crystal  symmetry  theory  remark  largest atomic moment [μB]  magnetisation [T]  lead of parallel spins over the best other order [meV per magnetic atom]  experimental value
α-manganese pyrovanadate  P1̄, No. 2  r2SCAN+U  the magnetic order is undecided  4.18  0.83  -1  ordered moment 5.19 μB (alpha, triclinic, single crystal, for Mn, 4 K, single-crystal neutron diffraction refinement)